Simulation summary

| Crystal | Space group | Case | Functional | Remark | Result | expt. |
|---|---|---|---|---|---|---|
| triclinic C16H11N3 | P-1, No. 2 | - | HSE06+D3 | - | theoretical VBM–CBM gap 2.60 eV | - |
| rhombohedral ordered Sn0.8Ge0.2Te | R-3m, No. 166 | - | PET-OMat-S (machine-learned potential) | without LO-TO splitting | ω_max(Γ) 143 cm⁻¹ | - |
| trigonal Zn5HgSe4Te2 | P31m, No. 157 | - | DFT-HSE06 | - | theoretical VBM–CBM gap 1.46 eV | - |
| Mo2IrCu2Pt3 | Pmm2 | - | PET-OMat-S (machine-learned potential) | - | VRH shear modulus G 79.64 GPa; Hill Young's modulus EH 214.3 GPa; polycrystalline Poisson's ratio ν (Hill average) 0.345; longitudinal sound velocity vl (polycrystalline) 4.652 km/s; vt (polycrystal) 2.260 km/s; Debye temperature from elastic wave velocities 309.4 K | - |
| rhombohedral AgCo2Si4 | R-3m, No. 166 | - | PBEsol+DMFT | - | largest lasting magnetic moment of any d shell in the paramagnetic regime 0.048 μB; maximum equal-time d-shell moment 1.286 μB; quasiparticle mass enhancement factor m*/mb 1.109 | - |
| orthorhombic BiSc2SbO8 | Cmmm, No. 65 | - | DFT-r2SCAN | - | theoretical minimum direct band gap 1.005 eV | - |
| cubic Co4MgCa | F-43m, No. 216 | - | PET-OMat-S (machine-learned potential) | - | volume 14.5 Å³ per atom | - |
| Cd2Ti2SnO8 | C2/m | - | DFT-PBEsol | - | volume 12.5 Å³ per atom | - |
| Cu2AlGaSe4 | I-4 | - | DFT-PBEsol | - | threshold energy for strong absorption (10 per micrometer) 1.762 eV; reflectivity at 589 nm 33.93 %; RI at 589 nm 3.329; Im(ñ) at 589 nm 1.188; RI at 193 nm 2.233; Im(ñ) at 193 nm 2.301 | - |
| rhombohedral CuAg3Se2 | R32, No. 155 | - | DFT-HSE06 | - | volume 21.5 Å³ per atom | - |
| rhombohedral SnIn2CaO6 | R-3, No. 148 | - | r²SCAN+rVV10 | - | electron effective mass 0.33 m_0 | - |
| M'-yttrium tantalate | P2/c, No. 13 | [010]–[001] shear strain: +3.6% | optB88-vdW | - | theoretical VBM–CBM gap 4.16 eV | unstrained YTaO4 (P2/c): band gap 5.1 eV (powder, absorption edge and luminescence excitation) |
| tetragonal Ag5FI4 | I4/mmm, No. 139 | - | DFT-PBEsol | - | E_form -0.35 eV/atom | - |
| orthorhombic BeSiSb2 | Amm2, No. 38 | - | TM | - | E_form 0.18 eV/atom | - |
| CdZnGeSe4 | I-4 | -1.5% biaxial strain in the (001) plane | r²SCAN0 | - | theoretical minimum direct band gap 2.753 eV | - |
| Si3As4 | P-43m | -4.5% uniaxial strain along [111] | PBE0 | - | theoretical minimum direct band gap 1.326 eV | - |
| monoclinic Bi4SnS7 | Cm, No. 8 | uniaxial strain ε = -3% along [100] | DFT-HSE06 | - | theoretical minimum direct band gap 0.899 eV; energy difference ΔE with respect to the unstrained lattice 3.032 meV atom⁻¹; stress along the uniaxial loading direction (positive for tension) -1.004 GPa | - |
| trigonal In6AsP5 | P31m, No. 157 | - | PET-MAD-S 1.6 (machine-learned potential) | - | volume 26.2 Å³ per atom | - |
| Pb3Zn3S2Te4 | P4mm | on the lattice of Pb3Cd3S2Te4 | DFT-r2SCAN | - | reflectivity at 589 nm 52.25 %; RI at 589 nm 4.885; Im(ñ) at 589 nm 2.507; RI at 193 nm 1.237; Im(ñ) at 193 nm 1.739 | - |
| Se2S | P21 | at 4 GPa | rev-vdW-DF2 | doubtful | electron effective mass 0.25 m_0 | - |
| rhombohedral Cr3Ti4C2N5 | R3m, No. 160 | keeping the Hf4Cr3C2N5 lattice | DFT-PBEsol | - | net magnetic moment μ 0.45 μ_B/atom | - |
| tetragonal Sc5Sb4S | I4/m, No. 87 | - | r²SCAN+SOC | - | mean density of states in a window of roughly ±0.2 eV centred on EF 0.271 states/eV per atom | - |
| Zr3Ir2PdGaAl2 | Amm2 | - | MS-PBEl | - | mean density of states in a window of roughly ±0.2 eV centred on EF 0.435 states/eV per atom | - |
| trigonal WPd3SSe4 | P3m1, No. 156 | - | DFT-HSE06 | - | mean density of states in a window of roughly ±0.2 eV centred on EF 0.312 states/eV per atom | - |